Formula & Space group & System & measured & Method & Mean atomic volume [Å3/atom] \\
\hline
Ru-Zn compound RuZn$_{2}$ & P4/mmm & - & - & DFT-r2SCAN & 16.9 \\
pyrochlore Sc2Si2O7 & Fd-3m & - & Sc2Si2O7 (C2/m): volume 11.47 Å³/atom (diffraction) & PET-OMAD-S+D3(BJ) (machine-learned potential) & 9.0 \\
Nb-Mo-Pt compound NbMoPt$_{4}$ & Pmmm & - & - & DFT-r2SCAN & 15.5 \\
MgCd2Zn2Se5 & R3m & - & - & PET-MAD-S 1.6 (machine-learned potential) & 25.8 \\
LiNbO3-type lithium metatantalate & - & [0001] axis strained uniaxially by +1.5% & unstrained LiTaO3 (R3c): volume 10.57 Å³/atom (293 K, diffraction) & DFT-r2SCAN & 10.6 \\
Zr$_{3}$SeS$_{5}$ & R3 & - & - & optPBE-vdW & 24.1 \\
GaAl$_{3}$N$_{3}$As & R3m & - & - & DFT-PBEsol & 13.0 \\
SrCd$_{2}$GeSi & Fmm2 & - & - & r2SCAN+SOC & 23.2 \\